Calculated properties

- O4PdPtRb2 (space group Amm2), (100) in-plane biaxial strain of +2.4%: r2SCAN volume 22 Å³ per atom
- Cu4Ti3 (space group I4/mmm): EAM (force field) volume 14 Å³ per atom [experiment: volume 13.86 Å³/atom (diffraction)]